First-principles data

In experiments on MoB2 (phase not stated), the Young's modulus is 569 GPa. With PET-OMAD-S (machine-learned potential), we obtain for MoB$_2$ (P6$_3$/mmc) a shear modulus (Hill average) of 200.4 GPa, a Young's modulus (Hill average) of 482.6 GPa, an elastic constant C11 of 480.4 GPa, an elastic constant C12 of 161.9 GPa, an elastic constant C13 of 104.5 GPa and an elastic constant C33 of 777.3 GPa.
Calculations on CoCu (P-3m1) with MACE-MPA-0 (machine-learned potential) yield a shear modulus (Hill average) of 67.48 GPa, a Young's modulus (Hill average) of 177.3 GPa, a highest zone-centre vibration of the computed cell of 249.3 cm⁻¹ and an energy relative to the P63/mmc order of -82.02 meV/atom.
With SevenNet-0 (machine-learned potential), we obtain for IrRhCo$_2$ (R-3m) a shear modulus (Hill average) of 64.23 GPa, a Young's modulus (Hill average) of 177.4 GPa, an elastic constant C11 of 384.7 GPa, an elastic constant C12 of 216.7 GPa, an elastic constant C13 of 167.7 GPa and an elastic constant C33 of 369.8 GPa.
When unstrained Rb2SnBr6 (Fm-3m) is measured, the C11 is 19 GPa (Brillouin scattering / ultrasonics), the C12 is 10.4 GPa (Brillouin scattering / ultrasonics) and the C44 is 8.4 GPa (Brillouin scattering / ultrasonics). Calculations on vacancy-ordered double perovskite Rb$_2$SnBr$_6$ (using the K$_2$SnBr$_6$ cell parameters) with DFT (PBEsol) yield a shear modulus (Hill average) of 7.57 GPa, a Young's modulus (Hill average) of 19.55 GPa, an elastic constant C11 of 22.22 GPa, an elastic constant C12 of 12.36 GPa and an elastic constant C44 of 10.09 GPa.
With PET-OMAD-S+D3(BJ) (machine-learned potential), we obtain for InAlPBi (Pm) a shear modulus (Hill average) of 19.42 GPa, a Young's modulus (Hill average) of 52.25 GPa, a Poisson's ratio (Hill average) of 0.345, a longitudinal speed of sound in a polycrystal of 3.756 km/s, a transverse speed of sound in a polycrystal of 1.827 km/s and an elastic Debye temperature of 203.1 K.
Experiment gives PbSe (Fm-3m) a shear modulus of 26.2 GPa (isotropic average of measured elastic constants), a Young's modulus of 64.3 GPa (polycrystal, resonant ultrasound spectroscopy), a C11 of 124 GPa (cubic), a C12 of 19 GPa (cubic) and a C44 of 16 GPa (cubic). With revTPSS, we obtain for rock-salt PbSe (Fm-3m) a shear modulus (Hill average) of 28.38 GPa, a Young's modulus (Hill average) of 72.19 GPa, an elastic constant C11 of 135.4 GPa, an elastic constant C12 of 11.38 GPa and an elastic constant C44 of 15.79 GPa.
Calculations on MnFeNi$_6$ (P4/mmm) with PET-OMat-S (machine-learned potential) yield a shear modulus (Hill average) of 93.01 GPa, a Young's modulus (Hill average) of 236.4 GPa, an elastic constant C11 of 244.6 GPa, an elastic constant C12 of 134.8 GPa, an elastic constant C13 of 136.1 GPa and an elastic constant C33 of 245.0 GPa.
With DFT (r2SCAN), we obtain for ScGaO$_3$ (P6$_3$cm) a shear modulus (Hill average) of 92.20 GPa, a Young's modulus (Hill average) of 239.4 GPa, an elastic constant C11 of 294.9 GPa, an elastic constant C12 of 148.9 GPa, an elastic constant C13 of 141.8 GPa and an elastic constant C33 of 324.8 GPa.